DFT results

Nb2MoWFe8 (P3m1), on the lattice of Hf2MoWFe8 | DFT-PBEsol (remark: doubtful) | density of states within about 0.4 eV of the Fermi level 1.234 states/eV per atom | spin polarisation near the Fermi level 6.77 % | largest spin moment on one atom 1.317 μB
VCrB7C (Pm), +2.25% biaxial strain in the (001) plane, other dimensions held | MACE-MPA-0 (machine-learned potential) | energy relative to the unstrained cell 14.82 meV/atom | mean in-plane stress, positive in tension 13.26 GPa
InGaAs2 (Cm), +1.6% uniaxial strain along [010] | HSEsol | calculated band gap 0.6 eV; vs experimental value: Ga0.5In0.5As (alloy, F-43m): band gap 0.72 eV (polycrystal, 300 K, direct, n = 5e16 to 2.5e18 cm-3, photoconductivity)
Ni3Cu3Sn2 (Pm) | revPBE | calculated band gap 0.0 eV
ordered Hf0.25Ti0.75O2 (Cmmm), +0.5% biaxial strain in the (001) plane | DFT-PBEsol | lowest optical phonon at the zone centre (negative if imaginary) -84.74 cm⁻¹ | mean electronic relative permittivity 7.007 | long-wavelength refractive index (mean over directions) 2.647
PrFe3Ni7 (R-3c) | DFT-PBE | lattice constant a 7.259 Å | lattice constant c 19.74 Å
VPtSe4 (P2/m), at 6 GPa | SCAN | net magnetic moment 0.2 μB/atom
2H-silver | AM05 | density of states within about 0.2 eV of the Fermi level 0.287 states/eV per atom | mean Fermi velocity 13.03 10⁵ m/s | shear modulus (Hill average) 35.49 GPa | Young's modulus (Hill average) 96.35 GPa | energy relative to the fcc structure 4.08 meV/atom | Poisson's ratio (Hill average) 0.357; vs experimental value: Ag (Fm-3m): shear modulus 29 GPa (polycrystal, cast block, average over directions, torsion), Young's modulus 82.5 GPa (293 K, isotropic value from measured elastic constants); Ag (fcc, Fm-3m): Poisson's ratio 0.37 (annealed)
ordered PbS0.5Se0.5 (Pmmn), at 1.5 GPa | DFT-HSE06 | calculated smallest direct gap 0.774 eV; vs experimental value: PbS0.5Se0.5 (alloy, Fm-3m) at ambient pressure: band gap 0.33 eV (300 K)
Mn3PtN (P-4m2) | PET-OMat-S (machine-learned potential) (remark: doubtful) | shear modulus (Hill average) 70.16 GPa | Young's modulus (Hill average) 183.9 GPa | Poisson's ratio (Hill average) 0.311 | longitudinal speed of sound in a polycrystal 5.094 km/s | transverse speed of sound in a polycrystal 2.670 km/s | elastic Debye temperature 381.9 K
Fe2Co3Pt7Mn2 (P4mm) | DFT-PBEsol | net magnetic moment 1.5 μB/atom
Ta6RhPt (P4/mmm) | DFT-PBEsol | volume 17 Å³/atom
BaSrOTe (P4/mmm) | MS2 | calculated band gap 1.5 eV
AuFeOS (Cmme), on the lattice of AuFeOSe | DFT-PBE | mean distance to the nearest neighbour 2.333 Å | mean distance from the S site to its 13 nearest neighbours 3.132 Å
HfTi2Mo3N6 (P3m1), -1.6% biaxial strain in the (0001) plane | DFT-r2SCAN | strain normal to the (0001) plane 0.956 %
Sn2SiGeTe8 (Pmmm) | DFT-r2SCAN | formation energy 0.2 eV/atom